Computed values

According to r2SCAN+rVV10+SOC, CdPo [F-43m] has a cell volume per atom of 38.2 Å3/atom. Experiment gives it a volume of 37.01 Å³/atom (diffraction).

At the DFT (PBEsol) level, cubic MoBaO3 (uniaxially strained by -3% along [111]) shows an average DOS within approximately ±0.2 eV of the Fermi level of 0.360 states/eV per atom, a strain energy per atom of 8.857 meV atom⁻¹ and a uniaxial stress (tension positive) of -7.238 GPa.